formula, symmetry, functional, calculated direct band gap [eV], experiment
M-yttrium tantalate, "C2/c, #15", PBE0@PBE, 6.760, "optical gap = 5.0 eV (single crystal, absorption edge from Tauc plots of polarized transmittance)"